First-principles data

r²SCAN+rVV10 fit to orders, Monte Carlo predicts that CrWI6 (R3, rhombohedral) has a Curie temperature by the fit to orders of 142 K.
G0W0@r²SCAN predicts that Mg2ZnP2 (P3m1) (start: r²SCAN) has a least direct gap by G0W0 from r2SCAN of 2.39 eV and an excess of the least direct gap over the band gap by G0W0 from r2SCAN of 0.51 eV.
r²SCAN+rVV10 gives Sr(OH)2·H2O (Pmc21, orthorhombic) a volume of 9.2 Å³/atom.
r2SCAN predicts that Zn2Mo3O8 (R3m, rhombohedral) has a density of 6.04 g/cm³, an energy above competing phases of 45 meV/atom and a cohesive energy of 5.22 eV/atom.
the free ion's multiplets gives Na2EuScO4 (R-3m, rhombohedral) a free f ion's effective moment at 300 K of 3.1 μB.
PBE linear response predicts that FeNiPt2 (P4/mmm, tetragonal) (transition: Curie) has a Curie-Weiss temperature by linear response of 50 K.
r2SCAN gives CsNi3Sn5 (P4mm, tetragonal) a calculated band gap of 0.00 eV.
r2SCAN gives Mo2CH (P63/mmc) (no spin) a density of 8.78 g/cm³, a cohesive energy of 5.24 eV/atom and a states at Fermi level of 0.57 per eV per atom.
r²SCAN+U predicts that NaVO3 (Cmcm) has a density of 2.77 g/cm³ and an energy above competing phases of 11 meV/atom. Experimentally, NaVO3 (β, metamunirite, Pnma) has a density of 2.92 g/cm³ (calculated from unit cell, X-ray).
r²SCAN+rVV10 gives YBi2O4I (P4/mmm, tetragonal) a bulk modulus of 77 GPa.
PBE predicts that Na3Hg (Fm-3m, cubic) has a magnetic moment of 0.00 μB/atom.
r2SCAN gives KMnBr4 (P-1, triclinic) a volume of 31.4 Å³/atom.
r2SCAN predicts that IrSi3P3 (Cmc21, orthorhombic) has a magnetic moment of 0.00 μB/atom.
r2SCAN gives Mg2Mo3O11 (P3, trigonal) a density of 2.50 g/cm³ and a cohesive energy of 5.54 eV/atom.
HSE06 predicts that Zn2SeS (P-4m2, tetragonal) has a calculated band gap of 2.76 eV.
PBE gives Y2Hf4O11 (P1) a density of 8.42 g/cm³, an energy above competing phases of 36 meV/atom and a cohesive energy of 7.50 eV/atom.
PBE gives Lu3O4I (Cmcm, orthorhombic) a density of 8.67 g/cm³, an energy above competing phases of 30 meV/atom and a cohesive energy of 6.44 eV/atom.
r²SCAN+rVV10 gives Mn3CrO8 (P-3m1, trigonal) a formation energy of -2.04 eV/atom.
r2SCAN gives Sc2NiSb2 (Pn-3m, cubic) a density of 5.94 g/cm³, a cohesive energy of 4.45 eV/atom and a states at Fermi level of 0.23 per eV per atom.
r²SCAN+rVV10 gives Ni2MnI2 (P-3m1, trigonal) a magnetic moment of 0.00 μB/atom.
r²SCAN+D4 predicts that C2HO2NS2 (P21/c, monoclinic) has a density of 1.90 g/cm³ and an energy above competing phases of 140 meV/atom.
RPBE against the same mixture predicts that cubic Laves phase YCo2 (compare: mixture) has an energy in RPBE above the mixture of its competing phases of 11 meV per atom.
r2SCAN predicts that LiYSe2 (I41/amd, tetragonal) has an energy to give off solid Se of 3.37 eV per atom and a mass that the first step gives off as Se of 15.6 %.
a learned potential, in random cells that it relaxed and DFT didn't predicts that Li3V2O5 (C2/m) (pair: Li V) has an ordering energy by a learned potential, in cells that it relaxed and DFT didn't of 49 meV per atom.
r2SCAN predicts that NaLi4Cl5 (C2/m, monoclinic) has a density of 2.12 g/cm³, an energy above competing phases of 12 meV/atom and a cohesive energy of 3.45 eV/atom.
r²SCAN+rVV10 gives CsPbAs (P63mc, hexagonal) a density of 6.19 g/cm³, an energy above competing phases of 20 meV/atom and a cohesive energy of 2.79 eV/atom.
r2SCAN predicts that RbBi3F10 (Fm-3m, cubic) has a magnetic moment of 0.00 μB/atom.
HSE06 gives CdHfF6 (Fm-3m) a volume of 19.0 Å³/atom.
PBE+U predicts that CsFeO2 (I-42d) has a largest atomic moment of 3.56 μB, a magnetisation of 0.00 T and a lead of parallel spins over the best other order of -393 meV per magnetic atom. Experimentally, CsFeO2 (Pbca) has an ordered moment of 3.9 μB (for Fe, neutron powder diffraction).
PET-OMat corrected by r²SCAN predicts that SmVO4 (I41/amd) (temperature: 1200) has a difference between the largest and the smallest expansion along the cell's axes, from 300 K to 1200 K, in dynamics under a potential corrected by DFT of 7.2 10⁻⁶/K and a size of the mean linear thermal expansion from 300 to 1200 K of 6.0 10⁻⁶/K.
r²SCAN+rVV10 predicts that CsBi2BS5 (C2/m, monoclinic) (non-spin-polarized) has a formation energy of -0.66 eV/atom.
HSE06 gives MgGa2Se4 (magnesium gallium selenide) (Pc, monoclinic) a calculated least direct gap of 2.94 eV. In the lab, MgGa2Se4 (defect chalcopyrite-like, tetragonal, I-4) shows a band gap of 2.96 eV (powder, 300 K, UV-Vis-NIR diffuse reflectance).